DFT results

Crystal, Space group, Case, experimental value, Theory, Volume per atom [A^3/atom]
TlGd3O6, C2/m, -, -, r2SCAN, 14
TiNaCl5, P1, -, -, r2SCAN, 31
Zr7As3, P63mc, nonmagnetic calculation, -, PBE, 21
ordered ZrSe2.25S0.75, Pm, -, -, r2SCAN+rVV10, 23
SnNa2S3, Cc, -, -, r2SCAN, 25
VNbMnMgO6, R3, -, -, r2SCAN, 11
MgNi3N, Pm-3m, -, -, r2SCAN, 11
AuSrSi3, I4mm, -, -, PBE, 20
hexagonal FeCuO2, -, -, volume 11.42 Å³/atom (diffraction), PBE, 12
RhCoFeMn, F-43m, -, -, r2SCAN, 13
CaCs2SbI, P4/nmm, -, -, optB86b-vdW, 48
Li2AlCrO4, R-3m, -, -, HSE06, 8
Hg5CsCl11, C2/m, -, volume 28.81 Å³/atom (diffraction), r2SCAN+rVV10, 28
HgAg2Cl6, I41/amd, -, -, r2SCAN+rVV10, 31
Ni3ZrH4, Pmn21, -, -, r2SCAN, 8
SnIr2LaSi, P4/nmm, -, -, PBE, 20
V2KF6, Ima2, -, -, r2SCAN+rVV10, 16
1T-TiTe2, P-3m1, -, volume 26.76 Å³/atom (diffraction), r2SCAN+D4, 28
PtRb2As2S6, P-3, -, -, r2SCAN+rVV10, 25
MnBaPF, P4/nmm, -, "volume 20.75 Å³/atom (293 K, diffraction)", r2SCAN+rVV10, 20
SnHgCa, P63mc, -, -, PBE, 27
FePrB4, Cmmm, -, -, PBE, 10
Sr2MnP2, Cmc21, -, -, r2SCAN, 26
Be3Pd2Co, P4/mmm, -, -, r2SCAN, 10